GFN1-xTB (tight binding) predicts that aluminum arsenide has an atomic volume of 21.7 Å3/atom. As measured, it has a volume of 22.67 Å³/atom (diffraction).
PW91 gives silver sulfide [Cmcm] (-0.8% (001) biaxial strain) (remark: doubtful: it relaxed to a cell whose proportions differ from the given one's by over 8%) an atomic volume of 22.3 Å3/atom. In the lab, unstrained Ag2S (P21/c) shows a volume of 18.95 Å³/atom (diffraction).
PBE+D3(BJ) gives β-indium monoselenide [P6_3/mmc] (-0.8% (0001) biaxial strain) an atomic volume of 29.2 Å3/atom.
GFN1-xTB (tight binding) predicts that NaAg3I4 [P-43m] (-1.5% (001) biaxial strain) has an atomic volume of 36.6 Å3/atom.
PET-MAD-S 1.6 (machine-learned potential) predicts that TiTa2Nb3N6 [Cm] has an atomic volume of 10.6 Å3/atom.
DFT-PBEsol predicts that ordered In0.5Al0.5P0.5As0.5 [R3m] (+1% (0001) biaxial strain) has an atomic volume of 24.4 Å3/atom.
DFT (r2SCAN) predicts that ZrVC2 [P4/mmm] has an atomic volume of 11.1 Å3/atom.
DFT-PBEsol predicts that ordered KTa0.5Nb0.5O3 [Fm-3m] has an atomic volume of 12.7 Å3/atom.
MACE-MPA-0+D3(BJ) (machine-learned potential) gives SnSiO4 [C2] an atomic volume of 17.9 Å3/atom.
DFT-PBEsol predicts that TaZr2GeO8 [P-4m2] has an atomic volume of 10.8 Å3/atom.
DFT-PBE predicts that zinc-blende gallium nitride [F-43m] (-1.2% (110) biaxial strain) has an atomic volume of 11.7 Å3/atom. In the lab, unstrained GaN (P63mc) shows a volume of 11.52 Å³/atom (diffraction).
PET-MAD-S 1.6+D3(BJ) (machine-learned potential) gives ordered Cd0.4Zn0.6Se0.2Te0.8 [R3m] (at 0.5 gigapascals) an atomic volume of 29.0 Å3/atom.
DFT-PBEsol gives ordered Ge0.5Si0.5C [Pmm2] an atomic volume of 11.6 Å3/atom.
DFT-PBEsol predicts that ordered Ga2P0.5Sb0.5Bi [I-42m] (+1.5% uniaxial strain parallel to [001]) has an atomic volume of 27.7 Å3/atom.
RPBE gives GaVC2 [P63mc] an atomic volume of 12.4 Å3/atom.
GFN1-xTB (tight binding) predicts that ordered In0.2Ga0.2Al0.6P [Imm2] has an atomic volume of 22.5 Å3/atom.